Calculated properties

Crystal & Space group & System & Method & Remark & Top optical phonon [cm-1] & measured \\
\hline
Mg2CdZnS4 & Amm2 & - & PBEsol & without LO-TO splitting & 358 & - \\
ordered In$_{0.5}$Al$_{0.5}$P$_{0.25}$As$_{0.75}$ & P3m1 & -2.4% biaxial strain in the (10-10) plane & r2SCAN & without LO-TO splitting & 447 & - \\
Zn$_{2}$PdMg & I4/mmm & - & PBEsol & without LO-TO splitting & 283 & - \\
BiAg$_{3}$S$_{4}$ & I$\bar{4}$2m & on the lattice of Ag3BiSe4 & HSE06 & without LO-TO splitting & 274 & - \\
ordered Ga$_{0.8}$Al$_{0.2}$P & Imm2 & - & PET-OMat-S (machine-learned potential) & without LO-TO splitting & 430 & - \\
Al5PSb4 & Imm2 & - & PBEsol & without LO-TO splitting & 403 & - \\
VAu & Pmma & on the lattice of VPt & PET-OMAD-S (machine-learned potential) & without LO-TO splitting & 301 & - \\
InHCl & I4/mmm & - & LDA & doubtful: it relaxed to a cell whose proportions differ from the given one's by over 8%; without LO-TO splitting & 3982 & - \\
Sc2SbTe & R-3m & - & LDA & without LO-TO splitting & 231 & - \\
InHgRbF$_{6}$ & P312 & - & HISS+SOC & without LO-TO splitting & 489 & - \\
BaSrAu4Ag2Zn4 & C2/m & at 6 GPa & PBEsol & without LO-TO splitting & 205 & - \\
AuBa$_{2}$P & Fm$\bar{3}$m & +1.5% biaxial strain in the (111) plane & r2SCAN & without LO-TO splitting & 148 & - \\
Zn$_{3}$BeS$_{4}$ & P$\bar{4}$3m & - & PET-OMat-S (machine-learned potential) & without LO-TO splitting & 482 & - \\
AuLa$_{2}$Si & Pmmm & - & PBEsol & without LO-TO splitting & 224 & - \\
NiAs-type BiRh & - & - & PET-OMAD-S (machine-learned potential) & without LO-TO splitting & 206 & - \\
NbScO$_{4}$ & F$\bar{4}$3m & on the lattice of AlNbO4 & r2SCAN+D3(BJ)-ATM & without LO-TO splitting & 1244 & - \\
ordered MgS$_{0.2}$Te$_{0.8}$ & I$\bar{4}$m2 & - & r2SCAN+D3(BJ) & without LO-TO splitting & 320 & - \\
wurtzite MgSe & - & +0.75% uniaxial strain along [1-100] & PET-OMat-S+D3(BJ) (machine-learned potential) & without LO-TO splitting & 295 & - \\
Mo$_{3}$SnSe$_{8}$ & R$\bar{3}$ & - & MACE-MPA-0 (machine-learned potential) & without LO-TO splitting & 195 & - \\
ZnAgGaPt & P4mm & - & HSE06 & without LO-TO splitting & 186 & - \\
VGdO$_{4}$ & P2/c & on the lattice of GdTaO4 & r2SCAN & without LO-TO splitting & 824 & unstrained VGdO4 (I41/a): highest zone-centre phonon 830 cm⁻¹ (Raman) \\
Sn$_{2}$MgBeP$_{4}$ & I$\bar{4}$2m & - & PET-OMat-S+D3(BJ) (machine-learned potential) & without LO-TO splitting & 573 & - \\
SnBeLi$_{2}$Se$_{4}$ & I$\bar{4}$ & - & PBEsol & without LO-TO splitting & 484 & - \\
BiIn & P4/nmm & +2.4% biaxial strain in the (001) plane, other dimensions held & rev-vdW-DF2 & without LO-TO splitting & 105 & - \\
theta-TaN & - & +1.5% biaxial strain in the (10-10) plane & PBEsol & without LO-TO splitting & 522 & - \\
rock-salt InN & Fm$\bar{3}$m & +3% uniaxial strain along [110], other dimensions held & r2SCAN & without LO-TO splitting & 289 & InN (F-43m): highest zone-centre phonon 457 cm⁻¹ (film, Raman scattering) \\
PtCr$_{2}$ & Fd$\bar{3}$m & - & r2SCAN & without LO-TO splitting & 285 & - \\
SrCuSn & P4/nmm & - & PBEsol & without LO-TO splitting & 170 & - \\
kesterite SnZnCu$_{2}$Se$_{4}$ & I$\bar{4}$ & +1.5% shear strain between [110] and [001] & PET-OMAD-S+D3(BJ) (machine-learned potential) & without LO-TO splitting & 233 & unstrained SnZnCu2Se4 (I-4): highest zone-centre phonon 236 cm⁻¹ (powder, Raman) \\
Al$_{4}$ZnSb$_{4}$S & R3m & +3.38% shear strain between [0001] and [1-100] & HSE06 & without LO-TO splitting & 440 & - \\
GaAuTe$_{2}$ & I$\bar{4}$2d & - & PET-OMat-S (machine-learned potential) & without LO-TO splitting & 182 & - \\
NaSbSe$_{2}$ & R$\bar{3}$m & - & PBEsol & without LO-TO splitting & 190 & - \\